ZrRu (Cmcm) | hybrid DFT (HSE06) | volume 17 Å³ per atom [experimental value: ZrRu (Pm-3m): volume 17.21 Å³/atom (diffraction)]
Rh2Co5RuNi4 (Cm) | DFT (PBEsol) (remark: doubtful: it relaxed to a cell whose proportions differ from the given one's by over 8%) | volume 11 Å³ per atom
BaGaGe (P6̄m2) | hybrid DFT (HSE06) | volume 28 Å³ per atom
Nb4Mo2Si3Ge (Amm2) | DFT (PBEsol) | volume 15 Å³ per atom
C54 titanium digermanide | PET-OMat-S (machine-learned potential) | volume 16 Å³ per atom [experimental value: volume 15.97 Å³/atom (diffraction)]
Sc₃Ti₃Zn₇ (R3m) | MACE-MPA-0 (machine-learned potential) | volume 17 Å³ per atom
In₂CuGa (P4/mmm) | DFT (PBEsol) | volume 19 Å³ per atom
WTlO₄ (Cmmm) | DFT (PBEsol) | volume 14 Å³ per atom
Ir₄AgCu (Amm2) | vdW-DF-cx | volume 14 Å³ per atom
Hf2Zr2Nb3N7 (C2/m) | DFT (r2SCAN) | volume 11 Å³ per atom
diphosphorus trisulfide (Pmn2₁) | r2SCAN+D3(BJ) | volume 25 Å³ per atom
gold(III) oxide (Fdd2) | DFT (r2SCAN) | volume 13 Å³ per atom [experimental value: volume 12.95 Å³/atom (diffraction)]
Ta6PdPt (Pm-3) | DFT (PBEsol) | volume 17 Å³ per atom
InSbS₂Se (P2₁/m) | r2SCAN+D3(BJ)-ATM | volume 27 Å³ per atom
Nb3Ru3GeSi2 (P-62m) | DFT (r2SCAN) | volume 15 Å³ per atom
SnGe7Se8 (Cm) | r2SCAN+rVV10 | volume 24 Å³ per atom